First-principles data

According to DFT (PBEsol), Sc7Ge2Te2 (Imm2) has a K0 of 80 GPa.
According to r2SCAN+U, Tl2TiO3 (Pnma) has a K0 of 25 GPa.
At the DFT (r2SCAN) level, ScHfTi2Sb2 (I4mm) shows a K0 of 108 GPa.
According to DFT (r2SCAN), NiRh3 (P63/mmc) has a K0 of 251 GPa.
At the r2SCAN+rVV10 level, Cs3LaSb2O6 (P-3m1) shows a K0 of 39 GPa.
According to r2SCAN+rVV10, Lu2NiSn2 (C2/m) has a K0 of 92 GPa.
According to DFT (r2SCAN), CaPdIn (Pnma) has a K0 of 68 GPa.
At the r2SCAN+U level, InMoO3 (P-1) shows a K0 of 135 GPa.
According to DFT (r2SCAN), Sr2ZnSi3 (Imm2) has a K0 of 57 GPa.
At the DFT (r2SCAN) level, CuIrO4 (Cmmm) shows a K0 of 208 GPa.
According to r2SCAN+rVV10, Ca2YAu3 (Cmcm) has a K0 of 67 GPa.
According to r2SCAN+rVV10, Er2TeSe (R-3m) has a K0 of 81 GPa.
At the r2SCAN+rVV10 level, CaTi3O7 (Pnma) shows a K0 of 42 GPa.
At the r2SCAN+rVV10 level, Hf2Sb3Te (Cm) shows a K0 of 85 GPa.
According to DFT (r2SCAN), AuBe2 (Fd-3m) has a K0 of 160 GPa.
At the r2SCAN+U level, Li2NiO2F (C2/m) shows a K0 of 115 GPa.
According to r2SCAN+rVV10, CsSm2CuSe4 (Cmcm) has a K0 of 50 GPa.
At the DFT (r2SCAN) level, LiCoMnO4 (Imma) shows a K0 of 161 GPa.
According to DFT (r2SCAN), NdCd6 (P4/mmm) has a K0 of 55 GPa.
At the DFT (r2SCAN) level, Sc2Zr2N3 (C2/m) shows a K0 of 178 GPa.
In the lab, KNaNb2O6 (alloy, Amm2) shows a bulk modulus of 120.3 GPa (98% dense, resonant ultrasound spectroscopy). According to DFT (r2SCAN), potassium sodium niobate (KNaNb2O6) (Pm) has a K0 of 134 GPa.
At the DFT (PBEsol) level, Sr3Ni4In4 (I-43m) shows a K0 of 68 GPa.
According to r2SCAN+rVV10, Ag2CuSbSe4 (I-42m) has a K0 of 57 GPa.
According to r2SCAN+rVV10, InGe2Sb (I-42d) has a K0 of 53 GPa.
At the r2SCAN+rVV10 level, Pd2Au3In3 (Pbam) shows a K0 of 134 GPa.
At the r2SCAN+rVV10 level, ScTe4 (P4/mcc) shows a K0 of 30 GPa.
According to DFT (LDA), BaIn2Bi (Cmcm) has a K0 of 37 GPa.
At the DFT (r2SCAN) level, Li6MgAl2 (R-3m) shows a K0 of 30 GPa.
According to DFT (r2SCAN), Sc6SiSe5 (C2/m) has a K0 of 83 GPa.
At the DFT (r2SCAN) level, CdSiN2 (I-42d) shows a K0 of 193 GPa.
Experimentally, Zn2TiO4 (alloy, Fd-3m) has a bulk modulus of 162 GPa (synchrotron XRD in a diamond-anvil cell). At the DFT (r2SCAN) level, zinc orthotitanate (Zn2TiO4) (Imma) shows a K0 of 177 GPa.
According to DFT (r2SCAN), Mg2Cu3Zn (P63/mmc) has a K0 of 98 GPa.